Computed values

crystal & space group & case & method & remark & result & observed \\
\hline
M-yttrium tantalate & - & Cu dopant on a Ta site, x_Cu = 25% & HSE12s & doubtful & theoretical widest gap in the density of states around E_F 2.593 eV & undoped YTaO4 (C2/c): optical gap 5.0 eV (single crystal, absorption edge from Tauc plots of polarized transmittance) \\
rhombohedral K2TlSbCl6 & R3, rhombohedral & neutral vacant Cl site (site 1 of 2), 30-atom supercell & PBEsol & - & net spin magnetization integrated over the cell 1 μ_B; maximum local spin moment 0.367 μ_B & - \\